Calculated properties

ordered MgS$_{0.5}$Se$_{0.25}$Te$_{0.25}$ in C2/m was studied in PET-OMat-S (machine-learned potential), where its atomic volume equals 20.8 Å³ per atom. Within HSE06, WPt2Cu in P4/mmm (-0.75% biaxial strain in the (100) plane) is found to have an atomic volume of 14.2 Å³ per atom. Mn2CoAl in F-43m (+3% biaxial strain in the (110) plane) was studied in PBEsol (remark: doubtful), where its atomic volume equals 11.8 Å³ per atom. Within rVV10, Ga$_3$SeS$_2$ in P$\bar{1}$ (remark: doubtful: it relaxed to a cell whose proportions differ from the given one's by over 8%) is found to have an atomic volume of 23.6 Å³ per atom. MoNb in Fd$\bar{3}$m was studied in PET-OMAD-S (machine-learned potential), where its atomic volume equals 16.3 Å³ per atom. Within vdW-DF3-opt1, Nb$_5$In$_3$ in Cmmm is found to have an atomic volume of 18.8 Å³ per atom. Within PET-OMAD-S (machine-learned potential), Cu3Sc3SiSe8 in P-4 (-1.2% biaxial strain in the (001) plane) is found to have an atomic volume of 23.7 Å³ per atom. Within LDA, La3ScS in Pm-3m is found to have an atomic volume of 32.1 Å³ per atom. CrB-type NbB in Cmcm (+4.5% biaxial strain in the (010) plane) was studied in HSE06, where its atomic volume equals 12.1 Å³ per atom. As measured, unstrained NbB (Cmcm) has a volume of 11.39 Å³/atom (diffraction). CaTiN$_2$ in R$\bar{3}$m was studied in PBEsol, where its atomic volume equals 11.3 Å³ per atom. As measured, CaTiN2 (Pmmn) has a volume of 13.41 Å³/atom (293 K, diffraction). Within r2SCAN, Li$_2$ScO$_2$F in P$\bar{3}$m1 is found to have an atomic volume of 9.6 Å³ per atom. Within r2SCAN, Ag2CuSn in Amm2 is found to have an atomic volume of 18.2 Å³ per atom. Within r2SCAN, TaRh$_2$Al in Fm$\bar{3}$m is found to have an atomic volume of 14.9 Å³ per atom. ordered Sr$_{0.75}$Ca$_{0.25}$Se$_2$ in P2 (+0.8% strain applied along the [001] axis) was studied in r2SCAN, where its atomic volume equals 28.6 Å³ per atom. C40 VSi2 in P6222 was studied in SCAN, where its atomic volume equals 12.5 Å³ per atom. When it is measured, the volume is 12.82 Å³/atom (diffraction). PbCd$_2$SeTe$_2$ in P3m1 was studied in rVV10, where its atomic volume equals 29.4 Å³ per atom. Sc$_4$Zr$_2$ZnGaC$_2$ in I4/mmm was studied in r2SCAN, where its atomic volume equals 17.9 Å³ per atom. Within PBEsol, LaCu$_5$ in F$\bar{4}$3m is found to have an atomic volume of 14.8 Å³ per atom. Within r2SCAN, ZrVAs2 in P63mc (remark: not the ground state) is found to have an atomic volume of 19.0 Å³ per atom. Sc3As2S in P-3m1 was studied in PBEsol, where its atomic volume equals 18.9 Å³ per atom. Within MS2, Nb$_2$B$_3$ in Imm2 is found to have an atomic volume of 10.6 Å³ per atom. bcc V was studied in HSE06, where its atomic volume equals 13.0 Å³ per atom. Experiment gives it a volume of 13.88 Å³/atom (diffraction). GaB$_2$NSb$_2$ in P3m1 was studied in PET-OMAD-S (machine-learned potential), where its atomic volume equals 15.9 Å³ per atom. Zn$_7$S$_5$SeTe in R3m was studied in PBEsol, where its atomic volume equals 17.1 Å³ per atom. V$_2$Mn in I4/mmm (-0.5% (110) biaxial strain) was studied in r2SCAN, where its atomic volume equals 12.1 Å³ per atom. Be$_2$CuAlTe$_4$ in I$\bar{4}$2m (at p = 1.5 GPa) was studied in r2SCAN+SOC, where its atomic volume equals 24.4 Å³ per atom. HgTlBiSnBr$_4$ in Cm was studied in r2SCAN, where its atomic volume equals 37.2 Å³ per atom. GaPOSeS$_2$ in P1 was studied in LDA, where its atomic volume equals 20.3 Å³ per atom. Within PBEsol, Ga5P2As2Sb in R3m is found to have an atomic volume of 22.7 Å³ per atom. Within SevenNet-l3i5 (machine-learned potential), Al$_2$NP in R3m (at p = 7.5 GPa) is found to have an atomic volume of 13.9 Å³ per atom. Sc2RuGa in P4/mmm (at 1.5 GPa) was studied in HSE06, where its atomic volume equals 17.3 Å³ per atom. Within PBEsol, La$_2$Sn$_2$S$_3$OCl$_2$ in Pm is found to have an atomic volume of 28.3 Å³ per atom.